{"compound": "Se4 Ta1 W1", "space_group": "P6̄m2", "method": "GGA-PBEsol", "remark": "doubtful: it includes the strain energy of another functional's geometry", "formation energy [eV/atom]": -0.70}
{"compound": "Cu1 I4 Sb1", "space_group": "P2/m", "method": "LDA", "formation energy [eV/atom]": -0.53}
{"compound": "Mg1 Pb1 S2", "space_group": "P3m1", "method": "r²SCAN", "formation energy [eV/atom]": -1.01}
{"compound": "Mg4S3Te", "space_group": "P3m1", "method": "MACE-MPA-0 (machine-learned potential)", "formation energy [eV/atom]": -1.25}
{"compound": "AuSbSSe", "space_group": "R3m", "method": "PET-MAD-S 1.6 (machine-learned potential)", "remark": "doubtful: it includes the strain energy of another functional's geometry", "formation energy [eV/atom]": 0.14}
{"compound": "Hf1 N2 Zr1", "space_group": "P6̄m2", "method": "GGA-PBE", "remark": "doubtful: it includes the strain energy of another functional's geometry", "formation energy [eV/atom]": -1.67}
{"compound": "Al1 Hf1", "space_group": "P6̄m2", "method": "GGA-PBE", "formation energy [eV/atom]": -0.20, "experiment": "Al1 Hf1 (Cmcm): formation enthalpy -79.79 kJ/mol, or -0.4135 eV/atom (direct synthesis calorimetry)"}
{"compound": "Au1 Co1 Si2", "space_group": "Pmn2₁", "method": "GGA-PBEsol", "remark": "doubtful: it includes the strain energy of another functional's geometry", "formation energy [eV/atom]": -0.20}
{"compound": "Ag1 Ga3 Sm1", "space_group": "I4̄m2", "method": "MACE-MPA-0 (machine-learned potential)", "formation energy [eV/atom]": -0.47}
{"compound": "Na2 S3", "space_group": "Cmc2₁", "method": "PET-OMat-S (machine-learned potential)", "formation energy [eV/atom]": -0.67, "experiment": "Na2 S3 (phase not stated): formation enthalpy -103.4 kcal/mol (298 K)"}
{"compound": "MgFe6Ga6", "space_group": "P6/mmm", "method": "LDA", "remark": "doubtful: it includes the strain energy of another functional's geometry", "formation energy [eV/atom]": -0.21}
{"compound": "Ga1 In2 Sb3", "space_group": "P3m1", "method": "PET-OMAD-S (machine-learned potential)", "formation energy [eV/atom]": -0.07}